Formula	Symmetry	Method	Result	experimental value
rhombohedral Fe3Ni2	R-3m	DFT (r2SCAN)	magnetic moment per atom 2.04 Bohr magnetons per atom	Fe0.6Ni0.4 (alloy, Fm-3m): saturation moment per atom 1.8 μB (experimental value quoted from Swartzendruber et al.)
(021) orthorhombic La2Pt4Al3 surface	Cmce	DFT (r2SCAN)	surface formation energy 1.25 J/m²	-
rhombohedral HgGa4As4Se	R3m	r²SCAN+rVV10	rigidity modulus 38 GPa; Young's modulus of elasticity 97 GPa	-
hexagonal Fe3GaGe2	P6/mmm	r²SCAN+DMFT at 600 K with a fixed double counting, paramagnetic, from the conductivity under 0.5 eV	plasma energy from the DMFT conductivity integrated up to 0.5 eV 4.01 eV	-
spinel ZnGa2O4	Fd-3m	DFT (r2SCAN)	density 6.15 g/cc; formation energy with respect to competing phases -56 meV atom⁻¹; cohesive energy E_c 4.62 eV/atom	density 6.17 g/cm³ (spinel, single crystal)
tetragonal Ba3CrO5	I4/mcm	r²SCAN+U	compression modulus 78 GPa	-
kappa-phase Hf9W4S	-	DFT (r2SCAN)	magnetic moment per atom 0.00 Bohr magnetons per atom	-
monoclinic Zn2Si2As3P	C2	r²SCAN+rVV10	rigidity modulus 51 GPa; Young's modulus of elasticity 128 GPa	-